Calculations on ordered Sn0.5Ge0.5Se2 in P2/m (ε_biax = +3% in the (100) plane) with PBE+D3(BJ) (remark: doubtful) yield a strain energy per atom of 12.35 meV/atom.
With GGA-PBEsol, we obtain for AgCuPdSn in Pm (ε_biax = +2.4% in the (100) plane) an electronic density of states near the Fermi level (within about 0.2 eV) of 0.365 states/eV per atom, a strain energy per atom of 7.636 meV/atom and a mean in-plane stress σ∥ (positive = tensile) of 3.153 GPa.
With GGA-PBE, we obtain for HfTi2GeO8 in Pmmm a density of 5.979 g/cm3, a ⟨dNN⟩ of 1.960 Å, a length of lattice vector a of 3.026 Å, a lattice parameter b of 6.570 Å, a lattice parameter c of 6.633 Å and a mean distance d_avg of the 6 nearest atoms from the Ge site of 1.952 Å.
Calculations on BaPbSr2Hf4O12 in I4/mmm (ε_biax = +1% in the (001) plane) with GGA-PBEsol yield a calculated band gap of 3.46 eV.
Calculations on Rh6PbGe in P-6m2 (ε_biax = +2.4% in the (0001) plane) with GGA-PBEsol yield an electronic density of states near the Fermi level (within about 0.2 eV) of 0.928 states/eV per atom.
Calculations on GaAl2P2As in Cm (ε_biax = +3% in the (001) plane) with GFN1-xTB (tight binding) yield a strain energy per atom of 17.08 meV/atom and a mean in-plane stress σ∥ (positive = tensile) of 3.924 GPa.
With HSE06 hybrid DFT, we obtain for bunsenite (nickelous oxide) (remark: not the ground state) a largest atomic spin magnetic moment of 1.736 μ_B. Experimentally, NiO (Fm-3m) has an ordered moment of 1.9 μB (for Ni).
Calculations on ordered ZrGe0.5Si0.5O4 in I-4 with r2SCAN meta-GGA yield a calculated Eg^dir of 4.676 eV.
With GGA-PBEsol, we obtain for InGaScAlO6 in Cm (-1.2% biaxial strain in the (001) plane) a length of lattice vector a of 12.69 Å, a lattice parameter b of 3.131 Å, a lattice parameter c of 5.974 Å, a density of 5.036 g/cm3, a ⟨dNN⟩ of 1.863 Å and a distance from oxygen to the closest atom in its first coordination shell of 1.779 Å.
With DFT-LDA, we obtain for ordered Sn0.5Si0.5S2 in I-4 (in the SnGeS4 lattice) (remark: doubtful) an effective mass of electrons of 0.36 m0.
Calculations on ordered SnS1.5Se0.5 in Ima2 (+1% biaxial strain parallel to (001), zero out-of-plane strain) with GGA-PBE yield a ⟨dNN⟩ of 2.628 Å, a distance from tin to the closest atom in its first coordination shell of 2.601 Å and a longest Sn–neighbour distance in the first coordination sphere of 2.733 Å.
With GW (G0W0@PBE), we obtain for wurtzite SnC in P63mc a calculated Eg^dir of 1.496 eV.
With GGA-PBEsol, we obtain for RhCo3 in P-6m2 (pressure: 20 GPa) an electronic density of states near the Fermi level (within about 0.4 eV) of 1.113 states/eV per atom and a largest atomic spin magnetic moment of 1.540 μ_B.
Calculations on TiV2WN4 in Pmm2 (ε_biax = +0.8% in the (001) plane) with GFN1-xTB (tight binding) yield a strain energy per atom of 2.067 meV/atom and a mean in-plane stress σ∥ (positive = tensile) of 4.700 GPa.
With GGA-PBEsol, we obtain for Fe2PdPt3Ni2 in Pmmm a volume per atom of 13.1 Å3/atom.
Calculations on indium(II) sulfide (InS) in C2/m with GW (G0W0@LDA) yield a calculated band gap of 1.35 eV. In experiments on InS (orthorhombic, Pnnm), the band gap is 2.11 eV (single crystal, 10 K, optical absorption).
Calculations on ordered InTe0.5Se0.25S0.25 in P3m1 with r²SCAN+D3(BJ) yield a hole effective mass mh* harmonically averaged over directions of 0.181 m0.
With GGA-PBE, we obtain for In2GeHfO7 in Cm a density of 6.171 g/cm3, a ⟨dNN⟩ of 1.904 Å, a length of lattice vector a of 6.746 Å, a lattice parameter b of 9.023 Å, a lattice parameter c of 5.348 Å and a conventional-cell β of 101.5 deg.
With MACE-MPA-0 (machine-learned potential), we obtain for IrCo4Si10 in I4/mmm a heat of formation of -0.49 eV/atom.
With rev-vdW-DF2, we obtain for FeNbSe4 in P-6m2 (+2.4% biaxial strain in the (0001) plane) a length of lattice vector a of 3.473 Å, a lattice parameter c of 12.09 Å, a density of 6.111 g/cm3, a ⟨dNN⟩ of 2.529 Å, a distance from iron to the closest atom in its first coordination shell of 2.446 Å and a longest Fe–neighbour distance in the first coordination sphere of 2.446 Å.
Calculations on SiO2 in P6222 (+1.5% uniaxial strain along [1-100]) with non-SCC DFTB (tight binding) yield a strain energy per atom of 1.136 meV/atom and a uniaxial normal stress (compression negative) of 1.903 GPa.
Calculations on FeCoNi2B4 in Cm with DFT-LDA (remark: doubtful: it includes the strain energy of another functional's geometry) yield a heat of formation of -0.36 eV/atom.
With DFT-LDA, we obtain for magnesium germanium nitride (MgGeN2) in R3m an isotropic shear modulus μ (Hill approximation) of 74.49 GPa, an isotropic Young's modulus in the Voigt–Reuss–Hill (VRH) scheme of 191.5 GPa, an elastic tensor component C11 of 280.2 GPa, an elastic tensor component C12 of 99.59 GPa and an elastic tensor component C13 of 64.61 GPa.
Calculations on HfMoTi2O8 in C222 with TPSS (remark: doubtful: the average over energy may be far from the value at the Fermi level itself, and can even change the other way) yield an electronic density of states near the Fermi level (within about 0.4 eV) of 0.336 states/eV per atom and a spin polarization P close to the Fermi level of 80.32 %.